alpha-Si3N4 [P31c], S substituting for N (site 4 of 4), 1 in 16 by PBE (remark: doubtful: the moment doesn't fit the electron count, so bands are partly filled on this k-mesh) → computed largest spacing between adjacent energy levels near the Fermi level 4.034 eV, computed energy separation between the highest filled and lowest empty states 0.000 eV; vs experiment: undoped Si3N4 (P31c): optical gap 5.6 eV (powder, diffuse reflectance edge)